Computed values

Formula & Symmetry & System & Theory & Remark & Result & measured \\
\hline
BaNaP$_{3}$O$_{9}$ & #19 & - & HSE06 & - & lattice constant a 5.853 Å; lattice constant b 11.160 Å & a = 5.785, b = 11.055, c = 12.278 Å (diffraction, on the paper's own axes) \\
pyrite CoS$_{2}$ & - & - & PBEsol & - & energy of formation -0.51 eV/atom & formation enthalpy = -153.1 kJ/mol (cubic, 298 K) \\
MnCoNiLi$_{3}$O$_{6}$ & #5 & - & AM05 & - & spin moment of Ni 1.44 μB; spin moment of Mn 2.38 μB & - \\
Bi$_{2}$Ge$_{3}$O$_{9}$ & #176 & - & PBEsol & - & elastic constant C33 74.4 GPa; elastic constant C44 27.2 GPa; elastic constant C66 41.8 GPa & - \\
monoclinic Cu$_{2}$GeS$_{3}$ & - & - & r2SCAN0 & - & bulk modulus 79 GPa & - \\
C15 TaCo2 & Fd-3m & - & HSEsol & - & energy of formation -0.01 eV/atom & - \\
PbMg$_{2}$ & #225 & geometry: r2SCAN & G0W0 from r2SCAN & - & theoretical band gap 0.42 eV & - \\
VCsO$_{3}$ & #57 & - & r2SCAN0 & - & volume 19.2 Å³/atom & volume = 19.11 Å³/atom (diffraction) \\
MnAl2O4 spinel & Fd-3m & - & HSE06+D3 & D3 may have made this false & theoretical least direct gap 4.71 eV & - \\
CaTa4O11 & P6322 & - & revTPSS & - & volume 13.0 Å³/atom & volume = 12.81 Å³/atom (diffraction) \\
HgF & #139 & - & revPBE+D3 & - & volume 19.7 Å³/atom & volume = 18.25 Å³/atom (diffraction) \\
alpha-MoMnO$_{4}$ & - & - & HSEsol & - & volume 14.0 Å³/atom & volume = 14.23 Å³/atom (diffraction) \\
farringtonite Mg$_{3}$P$_{2}$O$_{8}$ & - & - & BLYP & - & volume 12.9 Å³/atom & volume = 12.24 Å³/atom (296 K, diffraction) \\
Cd$_{4}$As$_{2}$I$_{3}$ & #205 & - & vdW-DF3-opt2 & - & energy of formation -0.34 eV/atom & - \\
ZB InP & - & - & AM05 & - & lattice constant a 5.886 Å & a = 5.869 Å (zincblende, table headed low temperature) \\
V$_{4}$Ba$_{3}$O$_{13}$ & #15 & - & HSE06+D3 & - & electronic permittivity 3.22 & - \\